| formula | space group | theory | result | experiment |
|---|---|---|---|---|
| Ca5V3O12 | Pnma | HSE06 | calculated smallest valence-to-conduction band separation at the same k-point 0.64 eV | - |
| BaGa2SiSe6 | P1, #1 | HSE06 | calculated smallest valence-to-conduction band separation at the same k-point 3.21 eV; calculated band gap with SOC 2.96 eV | BaGa2SiSe6 (alloy, R3): band gap 2.88 eV |